Cd2OS [P3m1] (+1.2% biaxial strain in the (0001) plane) was studied in DFT-PBEsol, where its lattice parameter a equals 3.877 angstrom, its unit-cell edge length c equals 6.229 angstrom, its crystallographic density D$_x$ equals 5.589 g/cm³, its average nearest-neighbor distance equals 2.277 angstrom, its d$_{min}$(Cd–first shell) equals 2.177 angstrom and its distance from cadmium to the furthest atom in its first coordination sphere equals 2.518 angstrom. Within DFT-PBEsol, SrCdS2O8 [Amm2] (on the lattice of CaCdS2O8) is found to have an average nearest-neighbor distance of 1.618 angstrom and a mean bond length between the Sr site and its 8 nearest neighbours of 2.452 angstrom. Within DFT (r2SCAN), rocksalt LiCl ((110) in-plane biaxial strain of +1.5%) (remark: without LO-TO splitting) is found to have an ω$_{max}$(Γ) of 187 cm⁻¹. Experimentally, LiCl (Fm-3m) has a highest zone-centre phonon of 201 cm⁻¹ (film, far-infrared transmission). SiSn [Pmma, No. 51] ((100) in-plane biaxial strain of -2.4%) was studied in DFT-PBEsol, where its mean atomic volume equals 26 Å³/atom.